First-principles data

## ZrTiCu$_{2}$Si$_{4}$ in P4mm
PBEsol results
mean atomic volume: 14 A^3/atom

## NaZn2AlSe3S in Cm
r²SCAN results
direction-averaged optical dielectric constant: 5.175
directionally averaged long-wavelength refractive index: 2.275

## SrLaAg$_{2}$Si$_{2}$ in P-3m1
r2SCAN+SOC results
mean atomic volume: 24 A^3/atom

## CaNi$_{4}$O$_{8}$ in R-3m, -0.5% uniaxial strain along [0001]
rev-vdW-DF2+U results
highest spin magnetic moment among all atomic sites: 1.730 μB

## CaCrMnP2 in I-4m2, +3% biaxial strain in the (100) plane
vdW-DF2 results
net spin moment: 0.6 μ_B/atom

## ZrIn3 in I4/mmm
r²SCAN results
mean density of states in a window of roughly ±0.2 eV centred on E$_{F}$: 0.330 states/eV per atom
avg. Fermi velocity v$_{F}$: 6.862 10⁵ m/s

## Ga$_{2}$Al$_{3}$As$_{3}$Sb$_{2}$ in Imm2, -1.5% biaxial strain in the (001) plane
DSH results
calculated minimum vertical band gap: 1.524 eV

## Bi2AlO4F in C2/m
PBEsol results
mean atomic volume: 14 A^3/atom

## Mg$_{2}$Zn$_{3}$S$_{4}$Te in R3m
r2SCAN+rVV10+SOC results
E$_{form}$: -1.1 eV per atom

## Li$_{2}$PbGeS$_{3}$Se in Cm, +2% biaxial strain in the (010) plane, other dimensions held
r²SCAN results
energy relative to the unstrained structure: 4.245 meV/atom
mean in-plane stress (negative in compression): 1.445 GPa

## SrTlO$_{6}$I in P312
LDA results
direction-averaged optical dielectric constant: 3.824
directionally averaged long-wavelength refractive index: 1.956

## In$_{2}$Al$_{2}$N$_{3}$As in Pm
OFR2 results
mean density of states in a window of roughly ±0.4 eV centred on E$_{F}$: 0.110 states/eV per atom

## InSi$_{5}$ in P4/mmm
PBEsol results
remark: without LO-TO splitting
maximum zone-center phonon frequency (no LO-TO splitting): 356 cm-1

## chalcopyrite copper indium diselenide
PET-OMat-S (machine-learned potential) results
mean phonon thermal conductivity κ$_{ph}$ at a temperature of 300 K: 5.511 W/(m K)
lattice thermal conductivity perpendicular to the c axis at 300 K: 5.563 W/(m K)
c-axis κ$_{lat}$ at 300 K: 5.407 W/(m K)
mean phonon thermal conductivity κ$_{ph}$ at 300 K, excluding phonon-isotope scattering: 5.537 W/(m K)
expt.: thermal conductivity 3.7 W/(m K) (chalcopyrite, 300 K), thermal conductivity 0.086 W/(cm K) (chalcopyrite), thermal conductivity 4.6 W/(m K) (300 K)

## lanthanum tantalate (LaTaO$_{4}$) in Cmc2$_{1}$
PBEsol results
static dielectric constant ε$_{0}$: 46
expt.: LaTaO4 (monoclinic P21/c): static permittivity 21.2 (ceramic, 300 K, infrared reflectivity fit)

## Rb$_{2}$Au$_{2}$SeS$_{3}$ in Amm2
r2SCAN+rVV10 results
remark: doubtful: it includes the strain energy of another functional's geometry
E$_{form}$: -0.7 eV per atom